VReBr2Cl4 in Cm
functional: r2SCAN+U
max. atomic moment: 1.95 μ_B
magnetisation μ0M: 0.21 T

half-Heusler TiPtSn
functional: DFT (r2SCAN)
average volume per atom: 19.8 A^3/atom
measured: volume 19.48 Å³/atom (diffraction)

cubic RbMnFeF6 in F-43m
functional: r2SCAN+U
E_AFM − EFM at the same geometry: -126.8 meV per magnetic atom
change in ferromagnetic stabilization energy per 1% increase in volume: 5.48 meV per magnetic atom
volume expansion with ferromagnetically aligned spins relative to antiferromagnetically aligned spins: 1.52 %
ratio of magnetic moment magnitudes, parallel to antiparallel spin order: 1.02
−Δ(EFM − E_AFM)/(EFM − E_AFM) for a 1% volume increase: 4.3 %
E(FM) − E(AFM) with both orders on one fixed structure: 127 meV per magnetic atom

cubic RbI3 in Pa-3
functional: r2SCAN+rVV10
density: 4.27 g/cm³
decomposition energy ΔEd (compound minus competing phases): 25 meV atom⁻¹
cohesion energy: 2.18 eV/atom

rhombohedral CaIn2S4 in R-3m
functional: r2SCAN+rVV10
net magnetic moment μ: 0.00 μB/atom

Cs2OsO4 in P-62m
functional: DFT (r2SCAN)
net magnetic moment μ: 0.00 μB/atom

tetragonal MgNb2Si2 in P4/mbm, spin polarization neglected
functional: DFT (r2SCAN)
formation energy from the elements: -0.47 eV/atom

tetragonal BaAgAl2Sn in P4/nmm
functional: DFT (r2SCAN)
average volume per atom: 25.4 A^3/atom

V7O3 in C2/m
functional: DFT (r2SCAN)
computed energy gap: 0.00 eV

orthorhombic Cr3O4 in Immm
functional: DFT (r2SCAN)
max. atomic moment: 2.57 μ_B
magnetisation μ0M: 0.00 T
absolute spin polarisation at the Fermi level: 0.0 %
energy change from FM to the most stable non-FM ordering: -125 meV per magnetic atom

tetragonal Rb2MnBr4 in I4/mmm
functional: r2SCAN+U+rVV10
formation energy from the elements: -1.69 eV/atom

orthorhombic CaMgSi in Pnma
functional: DD-r2SCANH
computed energy gap: 0.37 eV
measured: band gap 0.26 eV (photoemission)

cubic NiTi3N4 in Pm-3m
functional: DFT (r2SCAN)
average volume per atom: 9.3 A^3/atom

K2Tl4Cu3Cl10 in Pmm2
functional: hybrid DFT (HSE06)
computed energy gap: 0.00 eV

cubic YNiPdSn in F-43m
functional: DFT (r2SCAN)
formation energy from the elements: -0.63 eV/atom

triclinic Mg8O7(OH)2 in P-1
functional: r2SCAN+rVV10
elastic shear modulus: 97 GPa
Young modulus: 237 GPa

BeH2B2O5 in C2
functional: DFT (r2SCAN)
density: 2.88 g/cm³
decomposition energy ΔEd (compound minus competing phases): 72 meV atom⁻¹
cohesion energy: 5.65 eV/atom

triclinic CoNi3Al3Si in P1
functional: DFT (r2SCAN)
average volume per atom: 11.6 A^3/atom

monoclinic EuTiO3Cl in C2/m
functional: DFT (r2SCAN)
computed smallest valence-to-conduction band separation at the same k-point: 0.43 eV

Yb2Pt in Fddd
functional: DFT (PBE)
computed energy gap: 0.00 eV

LiPbBr3 in R3c
functional: DFT (r2SCAN)
average volume per atom: 29.7 A^3/atom

tetragonal MnFePt2 in P4/mmm
functional: DFT (r2SCAN)
density: 14.56 g/cm³
decomposition energy ΔEd (compound minus competing phases): 42 meV atom⁻¹
cohesion energy: 5.32 eV/atom
electronic DOS g(EF): 0.70 per eV per atom

tetragonal Eu3SiO5 in I4/mcm
functional: DFT (PBE)
net magnetic moment μ: 2.33 μB/atom
measured: Eu3SiO5 (P4/ncc): saturation moment per atom 2.23 μB (0 K)

trigonal Rb2Li4UO6 in P-3m1
functional: DFT (r2SCAN)
density: 4.86 g/cm³
decomposition energy ΔEd (compound minus competing phases): 148 meV atom⁻¹
cohesion energy: 4.63 eV/atom

SrCoF5 in C2/c
functional: r2SCAN+U
formation energy from the elements: -3.06 eV/atom

monoclinic V3Si4O10F2 in C2/m
functional: r2SCAN+rVV10
density: 3.40 g/cm³
cohesion energy: 6.29 eV/atom

body-centered tetragonal In
functional: DFT (r2SCAN)
density: 7.25 g/cm³
decomposition energy ΔEd (compound minus competing phases): 0 meV atom⁻¹
cohesion energy: 2.40 eV/atom
electronic DOS g(EF): 0.41 per eV per atom
measured: density 7.31 g/cm³ (face-centred tetragonal, 293 K), cohesive energy 243.3 kJ/mol, or 2.522 eV per atom (enthalpy of atomization at 298 K)

orthorhombic CaAgBi in Pnma
functional: r2SCAN+rVV10
net magnetic moment μ: 0.00 μB/atom

tetragonal CsInH4 in P4/mmm
functional: DFT (r2SCAN)
net magnetic moment μ: 0.00 μB/atom

Ba2La3Ti3O12 in P4/mmm
functional: DFT (PBE)
max. atomic moment: 0.36 μ_B
magnetisation μ0M: 0.04 T
absolute spin polarisation at the Fermi level: 23 %
energy change from FM to the most stable non-FM ordering: 0.0 meV per magnetic atom

orthorhombic KAgO in Cmcm
functional: DFT (r2SCAN)
net magnetic moment μ: 0.00 μB/atom

Rb2TiSi3O9 in P63/m
functional: DFT (r2SCAN)
net magnetic moment μ: 0.00 μB/atom